Task: estimate the LDA result for InBi$_2$ intermetallic (space group No. 164).
Answer: mass density 9.76 g/cm³, energy relative to competing phases 46 meV per atom and density of states at the Fermi level 0.50 per eV per atom

Task: estimate the PBEsol result for vanadium gallium boride (V$_3$GaB$_8$) (space group No. 187).
Answer: computed band gap 0.0 eV

Q: What does r2SCAN give for the (1 0 0) face of Ba$_4$ZnGa$_{12}$Sn$_4$P$_6$ (space group No. 217)?
A: The surface formation energy is 0.8 J m-2.

Q: What does HSE06 give for La$_2$BeB$_2$O$_7$ (space group No. 113)?
A: The magnetization M is 0.0 μB/atom.

Task: estimate the r²SCAN with the coupling to phonons result for Zr$_2$MoTc$_3$ intermetallic (space group No. 194) (spin-orbit: if heavy).
Answer: Sommerfeld constant from r2SCAN with any spin-orbit coupling correction included 40.29 mJ/(mol K²)

Task: estimate the r2SCAN result for La4O5Te (space group I-4m2).
Answer: volume per atom 20 Å³/atom

Task: estimate the HSE06 result for Li$_5$Al$_{10}$Nb$_3$V$_2$N$_{20}$ (space group No. 4).
Answer: computed band gap 2.9 eV

Task: estimate the r2SCAN result for RePt$_2$ intermetallic (space group No. 194).
Answer: modulus of rigidity 92 GPa and modulus of elasticity in tension 250 GPa

Task: estimate the HSE06 result for Zn$_2$P$_2$O$_7$ (space group No. 1).
Answer: computed band gap 6.0 eV

Q: What does r2SCAN give for bismuth copper palladium oxide (Bi$_2$Cu$_3$PdO$_7$) (space group No. 10)?
A: The modulus of rigidity is 30 GPa and the modulus of elasticity in tension is 84 GPa.

Q: What does r2SCAN give for SrCdO2 (space group R-3m)?
A: The formation energy per atom is -2.1 eV/atom.

Task: estimate the r²SCAN, of the electrons alone, at long wavelengths result for lanthanum scandium oxide (LaScO$_3$) (space group No. 74).
Answer: birefringence 0.079 and optical refractive index 2.161
In the lab, LaScO3 (Pnma) shows a refractive index of 2.15 (film, ellipsometry at 400 nm).

Task: estimate the strained cells' stresses (r²SCAN+rVV10) result for BaSnP2 (space group I-42d) (temperature: 600, bands: hse06, carriers: electrons, doping: 19).
Answer: P-wave modulus M as provided to AMSET 64 GPa

Task: estimate the r2SCAN result for Ti$_2$SiN (space group No. 194).
Answer: mass density 4.68 g/cm³, atomisation energy per atom 6.02 eV/atom and density of states at the Fermi level 0.324 per eV per atom

Q: What does r2SCAN give for titanium tantalum nitride (TiTaN$_2$) (space group No. 194)?
A: The mass density is 10.59 g/cm³, the energy relative to competing phases is 70 meV per atom, the atomisation energy per atom is 7.14 eV/atom and the density of states at the Fermi level is 0.46 per eV per atom.

Q: What does r²SCAN+U give for B1 MnO?
A: The modulus of rigidity is 68 GPa and the modulus of elasticity in tension is 179 GPa.
In experiments on it, the shear modulus is 68.9 GPa (rock salt, 303 K, Hill average of single-crystal constants, resonance) and the Young's modulus is 173 GPa (cubic, 293 K, polycrystal average from single-crystal data).

Q: What does r2SCAN give for KNbMo$_2$Si$_6$N$_{12}$ (space group No. 193)?
A: The LTC in the direction of easiest heat flow at room temperature from the phonon Boltzmann equation at the r2SCAN level is 79.26 W/m-K.

Task: estimate the r²SCAN+rVV10 result for gallium bismuth antimonide (Ga$_2$BiSb) (space group No. 122).
Answer: incompressibility 50 GPa

Task: estimate the HSE06 result for galena (PbS) (carriers: both).
Answer: HSE06 electron effective mass along the lightest direction 0.11 m₀, effective mass m* of electrons along the axis of largest mass from the HSE06 hybrid functional 0.11 m₀, conduction-band DOS effective mass from HSE06 0.24 m₀, assured electron DOS mass m$_{de}$ calculated with the HSE06 hybrid functional 0.24 m₀, HSE06 Fermi surface complexity factor for electrons 3.3 and assured electron complexity factor (HSE06) 3.3

Q: What does r2SCAN give for ScSbO4 (space group Cmmm) (temperature: 300)?
A: The κ$_{ph}$ ∥ c (300 K, BTE, r2SCAN) is 52.42 W/m-K and the ratio of lattice thermal conductivity to coefficient of linear thermal expansion at room temperature (r2SCAN) is 8.42 MW/m.

Task: estimate the r²SCAN+rVV10 result for indium telluride (In$_5$Te$_6$) (space group No. 166).
Answer: magnetization M 0.0 μB/atom

Q: What does LDA give for silver gold indium antimonide (AgAuInSb) (space group No. 156)?
A: The magnetization M is 0.0 μB/atom.

Task: estimate the r2SCAN result for Ca4Dy2NiAl2O11 (space group Immm).
Answer: mass density 5.57 g/cm³ and energy relative to competing phases 30 meV per atom

Q: What does r2SCAN give for Li2SiN4S (space group I-4)?
A: The mass density is 2.86 g/cm³, the energy relative to competing phases is 280 meV per atom and the atomisation energy per atom is 4.41 eV/atom.